Computed values

[PBEsol] GdCu₂ in Imma, biaxially strained by -1.5% in the (001) plane: unit cell dimension a = 4.215 Å, b = 6.654 Å, lattice constant c = 7.342 Å, ρ_calc = 9.173 g/cc, average nearest-neighbor distance = 2.609 Å, smallest first-neighbour distance of copper = 2.455 Å [lab value: GdCu2 (orthorhombic, distorted AlB2-type, Imma): a = 4.32, b = 6.858, c = 7.33 Å (diffraction, on the paper's own axes)]
[HSE06+D3] Hf₂TiSSe₅ in P3m1: unit cell dimension a = 3.659 Å, lattice constant c = 18.66 Å, ρ_calc = 6.382 g/cc, average nearest-neighbor distance = 2.594 Å, smallest first-neighbour distance of selenium = 2.567 Å, distance from selenium to the furthest atom in its first coordination sphere = 2.655 Å
[r²SCAN] Ba₃SrPd₄Te₄ in C2, biaxially strained by +0.75% in the (010) plane: unit cell dimension a = 6.582 Å, b = 16.23 Å, lattice constant c = 6.583 Å, ρ_calc = 6.782 g/cc, average nearest-neighbor distance = 2.970 Å, smallest first-neighbour distance of tellurium = 2.687 Å
[r²SCAN] CsScH2P2O8 in P21/c: unit cell dimension a = 5.375 Å, b = 9.206 Å, lattice constant c = 14.68 Å, ρ_calc = 3.392 g/cc, average nearest-neighbor distance = 1.517 Å, angle between the a and c axes of the conventional cell = 94.22 degrees [lab value: a = 5.364, b = 9.16, c = 14.705 Å (single crystal, 295 K, single-crystal X-ray diffraction, on the paper's own axes)]
[PBEsol] NaGaCl₃Br in P1: unit cell dimension a = 6.027 Å, b = 6.039 Å, lattice constant c = 6.114 Å, ρ_calc = 2.631 g/cc, average nearest-neighbor distance = 2.333 Å
[HSE06] Cs₂PbHgCl₆ in Fm3̄m, under uniaxial strain of -1.2% in the [111] direction: unit cell dimension a = 11.02 Å, ρ_calc = 4.405 g/cc, average nearest-neighbor distance = 2.925 Å, smallest first-neighbour distance of chlorine = 2.671 Å, distance from chlorine to the furthest atom in its first coordination sphere = 2.837 Å, mean strain normal to the load axis = 0.435 %
[HSE06+D3] C₃H₅AuClN in P2₁/m, under 2 GPa: unit cell dimension a = 4.141 Å, b = 6.050 Å, lattice constant c = 9.886 Å, ρ_calc = 3.872 g/cc, average nearest-neighbor distance = 1.283 Å, smallest first-neighbour distance of carbon = 1.087 Å [lab value: C3H5AuClN (P21/m): a = 4.463, b = 6.301, c = 10.063 Å (single crystal, 203 K, single-crystal X-ray diffraction, on the paper's own axes)]
[HSE06] RhBiSe in P2₁3, under 1.5 GPa: unit cell dimension a = 6.266 Å, ρ_calc = 10.55 g/cc, average nearest-neighbor distance = 2.576 Å, smallest first-neighbour distance of selenium = 2.529 Å, distance from selenium to the furthest atom in its first coordination sphere = 2.721 Å, volumetric change = -1.234 % [lab value: RhBiSe (P213) at ambient pressure: a = 6.283 Å; RhBiSe (pyrite type, P213) at ambient pressure: density = 10.47 g/cm³ (298 K, ordered, X-ray density)]
[r²SCAN] Hf₂TiVO₈ in Pmm2, under 4.5 GPa: unit cell dimension a = 3.818 Å, b = 3.882 Å, lattice constant c = 9.874 Å, ρ_calc = 6.623 g/cc, average nearest-neighbor distance = 1.953 Å, smallest first-neighbour distance of hafnium = 1.983 Å
[r²SCAN] Pd₄Cu₃Sn₂ in C2/m, biaxially strained by +2% in the (100) plane: unit cell dimension a = 8.119 Å, b = 4.158 Å, lattice constant c = 8.364 Å, ρ_calc = 10.27 g/cc, average nearest-neighbor distance = 2.635 Å, smallest first-neighbour distance of tin = 2.678 Å
[PBEsol] BaTaRhO6 in P312: unit cell dimension a = 5.260 Å, lattice constant c = 5.689 Å, ρ_calc = 6.300 g/cc, average nearest-neighbor distance = 2.038 Å
[HSE06] Rb₂ScAlF₄Cl₄ in I4/mmm: unit cell dimension a = 5.494 Å, lattice constant c = 16.94 Å, ρ_calc = 2.992 g/cc, average nearest-neighbor distance = 2.278 Å
[r²SCAN] Ti₂Rh in I4/mmm, under uniaxial strain of -1.5% in the [001] direction: unit cell dimension a = 3.063 Å, lattice constant c = 9.663 Å, ρ_calc = 7.278 g/cc, average nearest-neighbor distance = 2.671 Å, smallest first-neighbour distance of rhodium = 2.671 Å, distance from rhodium to the furthest atom in its first coordination sphere = 2.671 Å [lab value: unstrained Ti2Rh (MoSi2 type, I4/mmm): a = 3.06, c = 9.81 Å (alloy with 30 at.% Rh); unstrained Ti2Rh (phase not stated): density = 6.76 g/cm³]
[r²SCAN] MnIrPt₆ in I4/mmm, biaxially strained by -1.2% in the (001) plane: unit cell dimension a = 5.474 Å, lattice constant c = 7.929 Å, ρ_calc = 19.82 g/cc, average nearest-neighbor distance = 2.737 Å, smallest first-neighbour distance of platinum = 2.737 Å, distance from platinum to the furthest atom in its first coordination sphere = 2.770 Å
[r2SCAN+rVV10] C6H6Cl6FeO9Ru2 in P-1, at 1.5 GPa: unit cell dimension a = 6.478 Å, b = 11.48 Å, lattice constant c = 12.14 Å, ρ_calc = 2.689 g/cc, average nearest-neighbor distance = 1.407 Å, smallest first-neighbour distance of hydrogen = 0.976 Å [lab value: C6H6Cl6FeO9Ru2 (P-1): a = 6.91, b = 11.773, c = 12.556 Å (single crystal, 120 K, single-crystal X-ray diffraction, on the paper's own axes)]
[r²SCAN] V₄CdO₁₀ in Amm2: unit cell dimension a = 11.31 Å, b = 3.605 Å, lattice constant c = 10.83 Å, ρ_calc = 3.582 g/cc, average nearest-neighbor distance = 1.758 Å, smallest first-neighbour distance of cadmium = 2.201 Å
[PBEsol] PbMn₂Cl₆ in P3̄1m, under uniaxial strain of -2% in the [0001] direction: unit cell dimension a = 6.488 Å, lattice constant c = 6.054 Å, ρ_calc = 3.986 g/cc, average nearest-neighbor distance = 2.536 Å, smallest first-neighbour distance of manganese = 2.494 Å, distance from manganese to the furthest atom in its first coordination sphere = 2.494 Å
[r²SCAN] La₂Pd₂Au₃ in C2/m, biaxially strained by +0.75% in the (010) plane: unit cell dimension a = 10.15 Å, b = 4.357 Å, lattice constant c = 7.333 Å, ρ_calc = 11.77 g/cc, average nearest-neighbor distance = 2.875 Å, smallest first-neighbour distance of gold = 2.798 Å
[r²SCAN] TiWMn in I4mm: unit cell dimension a = 2.998 Å, lattice constant c = 9.409 Å, ρ_calc = 11.26 g/cc, average nearest-neighbor distance = 2.573 Å, smallest first-neighbour distance of titanium = 2.607 Å, distance from titanium to the furthest atom in its first coordination sphere = 3.187 Å
[PBEsol] V₄IrNi₃ in R3̄m, under 3 GPa: unit cell dimension a = 4.091 Å, lattice constant c = 20.04 Å, ρ_calc = 9.812 g/cc, average nearest-neighbor distance = 2.380 Å, smallest first-neighbour distance of iridium = 2.600 Å, distance from iridium to the furthest atom in its first coordination sphere = 2.720 Å
[r²SCAN] Hf₇AlC₂N₂ in Pmm2, biaxially strained by -1.5% in the (001) plane: unit cell dimension a = 3.217 Å, b = 7.471 Å, lattice constant c = 7.454 Å, ρ_calc = 12.31 g/cc, average nearest-neighbor distance = 2.176 Å, smallest first-neighbour distance of aluminum = 2.060 Å
[r²SCAN] Zr₈Cu₂AsP in P4/m, under 20 GPa: unit cell dimension a = 6.258 Å, lattice constant c = 10.37 Å, ρ_calc = 7.874 g/cc, average nearest-neighbor distance = 2.648 Å, smallest first-neighbour distance of zirconium = 2.663 Å, distance from zirconium to the furthest atom in its first coordination sphere = 3.385 Å
[r²SCAN] tetragonal W₅Si₃, under 6 GPa: unit cell dimension a = 9.564 Å, lattice constant c = 4.896 Å, ρ_calc = 14.88 g/cc, average nearest-neighbor distance = 2.493 Å, smallest first-neighbour distance of tungsten = 2.448 Å, distance from tungsten to the furthest atom in its first coordination sphere = 3.192 Å [lab value: W5Si3 (I4/mcm) at ambient pressure: density = 14.5 g/cm³; W5Si3 (tetragonal, I4/mcm) at ambient pressure: a = 9.645 Å]
[PBEsol] Sc₄InGaN₂ in P6̄m2: unit cell dimension a = 3.213 Å, lattice constant c = 14.37 Å, ρ_calc = 5.072 g/cc, average nearest-neighbor distance = 2.412 Å